Computed values

Zr₇NbN₈ [No. 225] by DFT (r2SCAN) -> cell volume per atom 11.9 Å^3/atom
Ba₄HgSi [No. 11] by DFT (PBEsol) -> cell volume per atom 37.9 Å^3/atom
SrGd₂ThAs₄ [No. 13] by r2SCAN+rVV10 -> cell volume per atom 27.1 Å^3/atom
CoMoTeO₆ [No. 18] by r2SCAN+U+rVV10 -> cell volume per atom 12.8 Å^3/atom; vs experimental value: volume = 13.04 Å³/atom (298 K, diffraction)
LiCuAl₄ [No. 139] by DFT (r2SCAN) -> cell volume per atom 15.0 Å^3/atom
SiS₂F₁₂ [No. 148] by HSE06+D3 -> cell volume per atom 13.9 Å^3/atom
Si₂(CN₂)N₂ [No. 41] by r2SCAN+rVV10 -> cell volume per atom 13.1 Å^3/atom
V6GaAs [F4132] by r2SCAN+rVV10 -> cell volume per atom 13.2 Å^3/atom